formula & symmetry & case & functional & remark & result & experiment \\
\hline
trigonal Sn$_{2}$GeSi & P3m1 & - & r2SCAN & - & volume 27.9 Å³/atom & - \\
orthorhombic PdNiGeSi (100) surface & Pmn2$_{1}$ & slab thickness = 6.7 Å & PBE & - & work function 4.51 eV & - \\
RuCu2Al6 & P-3m1 & - & revTPSS & - & density of states within about 0.4 eV of the Fermi level 0.378 states/eV per atom & - \\
3C-SiC (110) surface & - & 4.6 Å thick hydrogen-passivated film & rSCAN & - & ionization potential 5.50 eV & - \\
Li3Bi & P63/mmc & (0001) surface, 8.5 Å film & PBE & doubtful: it includes the strain energy of another functional's geometry & surface energy 0.32 J/m2 & - \\
orthorhombic SiGe$_{3}$ (010) surface & Imm2 & 6.5 Å thick hydrogen-passivated film & optB86b-vdW & - & ionization potential 4.67 eV & - \\
hexagonal MgY$_{2}$Te$_{4}$ & P$\bar{6}$m2 & neutral Te vacancy (4-fold site), pure-element reservoirs, 28-atom supercell & PBE & - & formation energy 3.50 eV & - \\
B1 ZrN (110) surface & - & slab thickness = 11.4 Å & PBEsol & - & work function 2.89 eV & ZrN (Fm-3m): work function = 3.9 eV \\
rhombohedral Pb$_{3}$CdSe$_{4}$ & R$\bar{3}$m & substitutional In on the Pb site (site 1 of 2), site fraction 1/12 & PBEsol & doubtful & substitution energy 0.46 eV & - \\
orthorhombic Ti$_{2}$CrN$_{3}$ (010) surface & Immm & slab thickness = 4.2 Å & PBE & - & magnetic moment 0.43 μB/atom & - \\
rhombohedral GaP & R$\bar{3}$m & neutral Ga vacancy, 28-site supercell, μ_Ga at the Ga-rich limit & PBEsol & - & formation energy 2.93 eV & - \\
insizwaite (PtBi$_{2}$) & - & - & SevenNet-0 (machine-learned potential) & - & volume 26.6 Å³/atom & volume = 25.09 Å³/atom (diffraction) \\